DFT results

DFT-PBE gives a (1 1 0)-oriented AuPt surface in P4/mmm, no. 123 (film 11.9 angstroms in thickness) a density of states within about 0.2 eV of the Fermi energy of 0.904 states/eV per atom.
revPBE gives a (0 1 0)-oriented MnP-type PdSi surface in Pnma, no. 62 (film 6.9 angstroms in thickness) a density of states within about 0.2 eV of the Fermi energy of 0.367 states/eV per atom.
DFT-PBE gives MgZn2O3 in Imm2, no. 44 an a of 3.275 angstrom, a cell parameter along the b axis of 9.791 angstrom, a lattice constant c of 4.594 angstrom, a mass per unit volume of 4.578 g/cm³, a mean nearest-neighbor separation of 1.991 angstrom and a minimum atomic pair distance r_min of 1.982 angstrom.
DFT-PBEsol gives a (0 1 0)-oriented ordered NiGe0.5Si0.5 surface in Pmc2_1, no. 26 (film 16.9 angstroms in thickness) a surface energy per unit area of 2.2 J/m².
DFT-PBE gives a neutral vacancy on the Si sublattice (VSi) in MoSiC2 in R3m, no. 160 (28 atoms per supercell, pure elements as reference) an E_f of 3.5 eV.
PET-MAD-S 1.6 (machine-learned potential) gives ordered In0.5Ga0.5Sb in Cm, no. 8 a mean atomic volume of 32 Å^3/atom.
WC gives Ti2RuAl3 in I-4m2, no. 119 a density of states within about 0.4 eV of the Fermi energy of 0.540 states/eV per atom.
DFT-PBEsol predicts that a (10-10)-oriented AuZn surface in P6_3/mmc, no. 194 (film 13.6 angstroms in thickness) has a density of states within about 0.2 eV of the Fermi energy of 0.286 states/eV per atom.
DFT-PBE gives neutral antisite In on the Al sublattice (InAl) in ordered In0.5Al0.5Te in R-3m, no. 166 (calculated in a cell of 28 atoms) a density of states within about 0.4 eV of the Fermi energy of 0.263 states/eV per atom.
PET-OMAD-S (machine-learned potential) gives a neutral vacancy on the Se sublattice (VSe) in PdSe2 in Pbca, no. 61 (Se-rich limit, 24-atom supercell) (remark: doubtful: it includes the strain energy of another functional's geometry) an E_f of 1.3 eV.
DFT-PBE predicts that ordered In0.5Ga0.25Al0.25Sb0.25As0.75 in Cm, no. 8 has a ΔH_f of -0.3 eV/atom.
r²SCAN+D3(BJ) gives zinc blende GaP in F-43m, no. 216 a theoretical largest E_g near the Fermi energy of 1.993 eV and a theoretical HOMO-LUMO gap of 1.993 eV. In the lab, it shows a band gap of 2.25 eV (zincblende, indirect).
MACE-MPA-0 (machine-learned potential) predicts that BPSO3 in P1, no. 1 has a bulk modulus of 49 GPa.
DFT-PBE predicts that Cd2Mg3ZnO6 in Cm, no. 8 has a ΔH_f of -1.9 eV/atom.
WC predicts that a (11-20)-oriented Si3GeSn2 surface in P3m1, no. 156 (6.1 Å film with H-terminated surfaces) has an EA of 3.3 eV.
HSE06@PBE gives a (1 1 0)-oriented c-BN surface (film 7.7 angstroms in thickness) an EA of 3.6 eV. Measurements on BN (cubic, F-43m) find an electron affinity of -0.3 eV.
DFT-PBE gives neutral antisite S on the Sn sublattice (SSn) (next to 3 S and 3 Se) in a sheet of Sn2PtS3Se3 (27 atoms per supercell, pure elements as reference) an E_f of 2.4 eV.
DFT-r2SCAN predicts that a neutral O interstitial in rutile ZnF2 in P42/mnm (24-atom cell, Zn-rich) (remark: doubtful: it includes the strain energy of another functional's geometry) has an E_f of 3.0 eV.
DFT-PBE predicts that CoCu2 in I4/mmm, no. 139 has a bulk modulus of 153 GPa.
DFT (LDA) predicts that a (11-20)-oriented ordered Ga0.125Al0.875 surface in R-3m, no. 166 (film 6.9 angstroms in thickness) has a mean nearest-neighbor separation of 2.736 angstrom, a slab thickness d between the centres of the outermost atoms of 5.510 angstrom and a minimum atomic pair distance r_min of 2.709 angstrom.
PBE+D3(BJ) gives NiPS3 in C2/m (remark: not the ground state) an a of 5.763 angstrom, a cell parameter along the b axis of 9.972 angstrom, a lattice constant c of 6.454 angstrom, a mass per unit volume of 3.489 g/cm³, a mean nearest-neighbor separation of 2.120 angstrom and a β (conventional cell) of 107.5 °. In the lab, it shows a = 5.816, b = 10.074, c = 6.621 Å (monoclinic layered, single crystal, 293 K, single-crystal XRD, on the paper's own axes).
PET-MAD-S 1.6 (machine-learned potential) predicts that IrPdGe in P4/nmm, no. 129 has a bulk modulus of 169 GPa.
DFT-PBEsol predicts that the (001) surface of HfTiO4 in P-421m (18.5 Å film) has a surface energy per unit area of 1.9 J/m².
DFT-PBEsol predicts that ordered Na0.5Li0.5H2N in Fdd2, no. 43 has a mean atomic volume of 9 Å^3/atom.